{"compound": "Cu", "space_group": "Im-3m", "method": "DFT (LDA)", "volume per atom [Å3/atom]": 11, "observed": "Cu (Fm-3m): volume 11.81 Å³/atom (diffraction)"}
{"compound": "CdAlSbSe", "space_group": "#160", "system": "-2.4% biaxial strain in the (0001) plane", "method": "DFT (PBEsol)", "volume per atom [Å3/atom]": 28}
{"compound": "ZrSnPtS6", "space_group": "P3m1", "method": "r2SCAN+rVV10+SOC", "volume per atom [Å3/atom]": 21}
{"compound": "magnesium germanium arsenide", "space_group": "#122", "system": "at 1.5 GPa", "method": "DFT (PBEsol)", "volume per atom [Å3/atom]": 24}
{"compound": "NaIF", "space_group": "#139", "method": "hybrid DFT (HSE06)", "volume per atom [Å3/atom]": 25}
{"compound": "CsNaCdS2", "space_group": "#119", "method": "DFT (PBEsol)", "volume per atom [Å3/atom]": 27}
{"compound": "BeZnS2", "space_group": "#31", "method": "DFT (PBEsol)", "volume per atom [Å3/atom]": 17}
{"compound": "La2PdSi3", "space_group": "#25", "system": "+2% biaxial strain in the (001) plane", "method": "DFT (PBEsol)", "volume per atom [Å3/atom]": 22}
{"compound": "Ti3Mo5", "space_group": "#69", "method": "DFT (PBEsol)", "volume per atom [Å3/atom]": 15}
{"compound": "CdScS2", "space_group": "#166", "method": "SCAN", "volume per atom [Å3/atom]": 20}
{"compound": "NbNiCuAl", "space_group": "F-43m", "method": "DFT (LDA)", "volume per atom [Å3/atom]": 13}
{"compound": "Zr2GeAsTe2", "space_group": "#115", "method": "DFT (LDA)", "volume per atom [Å3/atom]": 21}
{"compound": "Co3PtN", "space_group": "#221", "system": "-1% biaxial strain in the (001) plane", "method": "SevenNet-0 (machine-learned potential)", "volume per atom [Å3/atom]": 10}
{"compound": "Cu6SnMoSe4S4", "space_group": "#44", "method": "r2SCAN+rVV10", "volume per atom [Å3/atom]": 21}
{"compound": "MgBeGe2As4", "space_group": "I-4", "method": "HISS", "volume per atom [Å3/atom]": 22}
{"compound": "ordered Ga0.4Al0.6As", "space_group": "#8", "method": "SevenNet-0 (machine-learned potential)", "volume per atom [Å3/atom]": 24}
{"compound": "ordered In0.25Ga0.25Al0.5P", "space_group": "#111", "method": "DFT (PBEsol)", "volume per atom [Å3/atom]": 21}
{"compound": "ordered In0.25Ga0.75Sb0.5As0.5", "space_group": "#160", "method": "mBEEF", "volume per atom [Å3/atom]": 27}
{"compound": "ordered Hg0.25Zn0.75Te", "space_group": "#25", "method": "DFT (r2SCAN)", "volume per atom [Å3/atom]": 30}
{"compound": "Sn3C3Si2", "space_group": "#156", "method": "DFT (PBEsol)", "volume per atom [Å3/atom]": 17}
{"compound": "TaAuNi2", "space_group": "#139", "method": "DFT (PBEsol)", "volume per atom [Å3/atom]": 14}
{"compound": "CdGeBi2", "space_group": "I-42d", "method": "PET-OMAD-S (machine-learned potential)", "volume per atom [Å3/atom]": 34}
{"compound": "ordered Mg0.5Hg0.5SiP2", "space_group": "#82", "method": "DFT (r2SCAN)", "volume per atom [Å3/atom]": 21}
{"compound": "BaPb3S4", "space_group": "#65", "system": "-0.8% uniaxial strain along [010]", "method": "DFT (PBEsol)", "volume per atom [Å3/atom]": 27}
{"compound": "BIBO (bismuth triborate)", "method": "DFT (LDA)", "remark": "doubtful: it relaxed to a cell whose proportions differ from the given one's by over 8%", "volume per atom [Å3/atom]": 10, "observed": "volume 11.13 Å³/atom (diffraction)"}
{"compound": "Ru2Al3", "space_group": "#139", "method": "r2SCAN-L", "volume per atom [Å3/atom]": 14}
{"compound": "W6PtGa", "space_group": "#200", "method": "PET-OMat-S (machine-learned potential)", "volume per atom [Å3/atom]": 16}
{"compound": "Y2Ni2Te", "space_group": "#187", "system": "+1% biaxial strain in the (0001) plane", "method": "DFT (PBEsol)", "volume per atom [Å3/atom]": 22}
{"compound": "Ge2Te3", "space_group": "R-3m", "method": "r2SCAN+rVV10", "volume per atom [Å3/atom]": 27}
{"compound": "Sn2Ge7Si3", "space_group": "P3m1", "method": "r2SCAN+SOC", "volume per atom [Å3/atom]": 24}
{"compound": "delafossite copper aluminum oxide", "space_group": "#166", "system": "-2% biaxial strain in the (11-20) plane", "method": "DFT (r2SCAN)", "volume per atom [Å3/atom]": 10, "observed": "unstrained CuAlO2 (R-3m): volume 10.04 Å³/atom (diffraction)"}
{"compound": "Hf2MoPd", "space_group": "#123", "method": "DFT (PBEsol)", "volume per atom [Å3/atom]": 18}